First-principles data

Y$_{2}$GaGe (Amm2) / HSE06 / theoretical E$_{gap}$ 0.0 eV
HfPdAl$_{2}$ (P4/mmm) / HISS / theoretical E$_{gap}$ 0.0 eV
K2NiF4-type Ba$_{2}$SnO$_{4}$ / PBEsol / theoretical E$_{gap}$ 2.8 eV
wurtzite CdSe / WC / theoretical E$_{gap}$ 0.5 eV [measured: band gap = 1.74 eV (300 K)]
MnSnAl (P4$_{2}$/mmc), on the lattice of MnGaAl / PBEsol / theoretical E$_{gap}$ 0.0 eV
PdAu$_{2}$Zn$_{2}$ (R-3m), -1% biaxial strain in the (0001) plane / HSE06 / theoretical E$_{gap}$ 0.0 eV
ordered In$_{0.75}$Al$_{0.25}$P (R3m) / DD-PBE0 / theoretical E$_{gap}$ 1.7 eV [measured: In0.75Al0.25P (alloy, P63mc): band gap = 2.05 eV (nanostructure, 300 K, cathodoluminescence)]
NaAg$_{3}$HfSe$_{4}$ (P-43m) / SCAN / theoretical E$_{gap}$ 1.5 eV
rock-salt SrO, -1.6% biaxial strain in the (001) plane / HSE06 / theoretical E$_{gap}$ 4.7 eV [measured: unstrained SrO (Fm-3m): band gap = 5.7 eV]
Sr$_{3}$GeO (Imma) / HSE06 / theoretical E$_{gap}$ 0.6 eV
VClBr$_{3}$ (Pmn2$_{1}$), at 2 GPa / HSE06+D3(BJ) / theoretical E$_{gap}$ 1.8 eV
LiSnAs (R-3m), -3% biaxial strain in the (10-10) plane / HSE06 / theoretical E$_{gap}$ 0.0 eV
Ti$_{2}$IrGe$_{5}$ (C222) / WC / theoretical E$_{gap}$ 0.0 eV
GaAl$_{3}$As$_{3}$Sb (P3m1), +2.4% biaxial strain in the (0001) plane / rMGGAC (remark: doubtful: the run may have ended in a false, metastable or unconverged electronic or spin state) / theoretical E$_{gap}$ 1.2 eV
TiRh$_{2}$Al$_{3}$ (P4/mmm), +0.75% biaxial strain in the (001) plane / HISS / theoretical E$_{gap}$ 0.0 eV
ordered Mg$_{0.75}$Zn$_{0.25}$O (Pmm2), at 12 GPa / mBJ / theoretical E$_{gap}$ 4.0 eV
α-GeTe, +1% biaxial strain in the (0001) plane / DD-r²SCANH / theoretical E$_{gap}$ 0.7 eV [measured: unstrained GeTe (distorted rock salt, R3m): band gap = 0.6 eV]
MgZrAuAg (F-43m) / mBEEF / theoretical E$_{gap}$ 0.0 eV
Ag$_{2}$CdSnSe$_{2}$Te$_{2}$ (Fmm2) / HISS / theoretical E$_{gap}$ 0.7 eV
YZnP (P-6m2), on the lattice of YCuP / HISS / theoretical E$_{gap}$ 0.0 eV
4H-Ag (P6$_{3}$/mmc), -1% biaxial strain in the (0001) plane / PBEsol / theoretical E$_{gap}$ 0.0 eV [measured: unstrained Ag (Fm-3m): band gap = 0 eV (a metal, no gap)]
Ti$_{4}$CN$_{3}$ (Pmmm) / HISS / theoretical E$_{gap}$ 0.0 eV
MgZn2O3 (Imm2) / HISS / theoretical E$_{gap}$ 4.1 eV [measured: MgZn2O3 (alloy, P63mc): band gap = 3.99 eV (film, optical transmission)]
MgCu$_{2}$SiSeTe$_{3}$ (Cm) / LDA / theoretical E$_{gap}$ 0.7 eV